{"compound": "ScAuSi", "space_group": "F-43m, No. 216", "method": "DFT-PBEsol", "V/N [Å³/atom]": 19.0, "measured": "ScAuSi (P-6m2): volume 17.42 Å³/atom (diffraction)"}
{"compound": "SiGe", "space_group": "P-6m2, No. 187", "method": "DFT-r2SCAN", "V/N [Å³/atom]": 21.3}
{"compound": "Cu₄Hg₂SiGeS₈", "space_group": "Pm, No. 6", "system": "+1% [100] uniaxial strain", "method": "DFT-r2SCAN", "V/N [Å³/atom]": 19.6}
{"compound": "Na2PdC2", "space_group": "P-3m1", "method": "PET-MAD-S 1.6+D3(BJ) (machine-learned potential)", "V/N [Å³/atom]": 17.4}
{"compound": "Sc₃BiSeTe₅", "space_group": "Cm, No. 8", "method": "rVV10", "V/N [Å³/atom]": 31.0}
{"compound": "La₂Ni₃Ge", "space_group": "P-6m2, No. 187", "system": "(0001)-plane biaxial strain: -0.5%", "method": "DFT (LDA)", "V/N [Å³/atom]": 18.8}
{"compound": "La₃Ga₂", "space_group": "I4/mmm, No. 139", "method": "DFT-r2SCAN", "V/N [Å³/atom]": 28.4}
{"compound": "Mg₂Zn₃Al", "space_group": "R-3m, No. 166", "method": "DFT-PBEsol", "V/N [Å³/atom]": 16.6}